crystal, symmetry, system, method, remark, result, lab value
A15 Nb3Au, -, -, DFT-HSE06, -, formation energy per atom -0.10 eV per atom, -
BaCa4Te5, C2/m, -, TM, -, computed smallest valence-to-conduction band gap at the same k-point 2.022 eV, -
AgCuIn2Te4, "I-42m, tetragonal", -, DFT (LDA), -, cell volume per atom 30.5 A^3/atom, -
half-Heusler TiIrAs, -, -, DFT-PBEsol, without LO-TO splitting, maximum zone-center phonon frequency (no LO-TO splitting) 256 cm-1, -
Hg4S3Se, "P3m1, trigonal", -, DFT-r2SCAN, -, formation energy per atom -0.23 eV per atom, -
Al3InSe4, Pm-3m, -0.8% uniaxial strain along [110], DFT-PBEsol, -, cell volume per atom 21.0 A^3/atom, -
YPdAu4, F-43m, -, r²SCAN+SOC, -, cell volume per atom 18.9 A^3/atom, -
CoAuBi3, P21/m, -, PBEsol+DMFT, -, computed E_g 0.00 eV, -
YScPd2, "Fm-3m, cubic", -, DFT-HSE06, -, lowest Γ-point phonon frequency excluding acoustic modes (imaginary reported as negative) 64.64 cm-1, -
Hg4STe3, R3m, -, DFT-PBEsol, "metallic, and in good metals electrons carry most of the heat; the lattice part leaves out scattering by electrons, so may be too high", lowest Γ-point phonon frequency excluding acoustic modes (imaginary reported as negative) 16.09 cm-1; direction-averaged lattice contribution to the thermal conductivity at 300 K 0.565 W m⁻¹ K⁻¹; phonon thermal conductivity κ_ph in the plane normal to c at 300 K 0.603 W m⁻¹ K⁻¹; average κ_L at 300 K (isotopically pure) 0.566 W m⁻¹ K⁻¹, -
Cd3HgZn2Se6, "P3m1, trigonal", -, DFT-PBEsol, -, formation energy per atom -0.52 eV per atom, -
WAs2 (tungsten diarsenide), "C2/m, monoclinic", -1% (001) biaxial strain, DFT-r2SCAN, -, cell length a 8.981 Å; length of lattice vector b 3.315 Å; c lattice constant 7.741 Å; mass density 11.01 g/cm³; average distance from each atom to its closest neighbor 2.526 Å; shortest As nearest-neighbour distance 2.407 Å, "WAs2 (C2/m): a = 9.079, b = 3.318, c = 7.692 Å (on the paper's own axes)"
Hf2V2C3, I4/mmm, -, r²SCAN+SOC, -, cell volume per atom 12.1 A^3/atom, -
Pb3ZnSn2Te6, "Amm2, orthorhombic", in the unit cell of Pb3CdSn2Te6, r²SCAN+SOC, -, DOS within ~0.4 eV of E_F 0.127 states/eV per atom, -
In4Bi3Sb, "I4mm, tetragonal", -, DFT-HSE06, -, DOS within ~0.4 eV of E_F 0.274 states/eV per atom; maximum zone-centre vibrational frequency of the computational cell 140.5 cm-1; mixing enthalpy with respect to P4/nmm InBi and P4/nmm InSb 2.465 meV per atom, -
FePb2, "I4/mcm, tetragonal", -, DFT-PBEsol, -, mass density 12.20 g/cm³; average distance from each atom to its closest neighbor 2.843 Å; cell length a 6.871 Å; c lattice constant 5.425 Å; avg. NN distance at the Pb site (15 neighbors) 3.321 Å, -
Al2GaP3Ge3S3, "P31m, trigonal", -, rVV10, -, CBM effective mass 0.35 m_0, -
CO2 (carbon dioxide), "C2, monoclinic", -, DFT-PBEsol, without LO-TO splitting, maximum zone-center phonon frequency (no LO-TO splitting) 1291 cm-1, "CO2 (alpha-CO2 (cubic), Pa-3): highest zone-centre phonon 2344 cm⁻¹ (film, 65 K, infrared transmission spectroscopy)"
Pd4Mg3In5, "P-43m, cubic", -, PET-OMat-S (machine-learned potential), -, lowest Γ-point phonon frequency excluding acoustic modes (imaginary reported as negative) 65.09 cm-1, -
YAg2GaS4, "I-4, tetragonal", in the unit cell of ScAg2GaS4, DFT-r2SCAN, -, computed E_g 2.16 eV, -
Ta2Se, "P4/nmm, tetragonal", -, HSE06+D3(BJ), -, lowest Γ-point phonon frequency excluding acoustic modes (imaginary reported as negative) 66.93 cm-1, -
Co2InB2, "Cmmm, orthorhombic", -, DFT-PBEsol, -, DOS within ~0.4 eV of E_F 0.523 states/eV per atom; Voigt–Reuss–Hill shear modulus 61.79 GPa; VRH Young's modulus 167.8 GPa; maximum zone-centre vibrational frequency of the computational cell 877.2 cm-1; VRH Poisson's ratio 0.357; longitudinal wave velocity of the polycrystalline aggregate 5.756 km/s, -
Ba2Ca4HfO8, "I4/mmm, tetragonal", -, DFT-PBEsol, -, cell volume per atom 16.6 A^3/atom, -
Cd2HgZnSe4, "Amm2, orthorhombic", -, TASK, -, computed E_g 1.29 eV, -